WC run on VTe2 (vanadium ditelluride), isolated sheet (remark: doubtful) finished: electronic DOS in a window of about ±0.2 eV centered on the Fermi energy = 0.732 states/eV per atom, maximum local spin moment = 0.457 Bohr magnetons
PET-OMat-S (machine-learned potential) run on ZnHgSTe (space group P3m1) finished: V/N = 28.2 Å^3/atom
PBEsol run on LaO (lanthanum monoxide) (space group Fm-3m, #225), on the lattice of SmO finished: electronic DOS in a window of about ±0.2 eV centered on the Fermi energy = 0.439 states/eV per atom, average Fermi velocity = 7.779 10⁵ m/s, Hill shear modulus = 76.94 GPa, VRH Young's modulus = 205.3 GPa, elastic tensor component C11 = 415.9 GPa, elastic tensor component C12 = 101.2 GPa
PBEsol run on δ′-niobium nitride (space group P63/mmc, #194), +0.5% biaxial strain in the (0001) plane finished: cell parameter a = 2.972 Å, lattice parameter c = 5.489 Å, density = 8.455 g/cm3, mean nearest-neighbour (NN) spacing = 2.197 Å, distance from niobium to the closest atom in its first coordination shell = 2.197 Å, d_max from Nb to its first coordination shell = 2.197 Å; vs experimental value: unstrained NbN (phase not stated): density = 8.4 g/cm³ (298 K); unstrained NbN (δ (NbN II), hexagonal, P63/mmc): a = 2.968, c = 5.535 Å (X-ray powder diffraction)
PBE run on CdSe (cadmium selenide) (space group Fm-3m, #225) finished: V/N = 23.5 Å^3/atom; vs experimental value: CdSe (P63mc): volume = 28.05 Å³/atom (diffraction)
LDA run on Rh3LaSi2 (space group P6/mmm, #191) (remark: doubtful) finished: electronic DOS in a window of about ±0.2 eV centered on the Fermi energy = 0.252 states/eV per atom
r2SCAN run on Ba3Fe2O5F2 (space group I4/mmm) finished: total magnetic moment per atom = 0.00 μB per atom
optB88-vdW run on VTiZrN3 (space group P-3m1, #164), P-3m1 order with 0% unlike pairs finished: electronic DOS in a window of about ±0.4 eV centered on the Fermi energy = 0.564 states/eV per atom
revPBE run on MoWS4, isolated sheet finished: calculated band-gap energy = 1.63 eV
PET-OMat-S (machine-learned potential) run on Ti2CaO4 (space group Cmcm, #63), -0.8% uniaxial strain along [010] finished: V/N = 10.9 Å^3/atom; vs experimental value: unstrained Ti2CaO4 (Cmcm): volume = 10.87 Å³/atom (diffraction)
RPBE run on Al2In2P3As (space group R3m, #160), -1.2% biaxial strain in the (0001) plane finished: directionally averaged hole effective mass (harmonic mean) = 0.243 m₀
PBEsol run on Cu2NiRu (space group P4/mmm, #123) finished: ΔHf = 0.30 eV/atom
LDA run on Ge2BiGaTe5 (space group R3m, #160), at 3 GPa finished: V/N = 26.3 Å^3/atom
PBEsol run on cuprite (cuprous oxide), -2% uniaxial strain along [110] finished: V/N = 12.8 Å^3/atom; vs experimental value: unstrained Cu2O (Pn-3m): volume = 12.96 Å³/atom (diffraction)
r²SCAN+rVV10 run on HfCrN2 (space group P-6m2) finished: average Fermi velocity = 1.617 10⁵ m/s
PET-OMat-S (machine-learned potential) run on CuAgCl2 (space group P3m1, #156), -2.4% biaxial strain in the (0001) plane finished: frequency of the lowest Γ-point optical mode (negative values denote imaginary frequencies) = 21.11 1/cm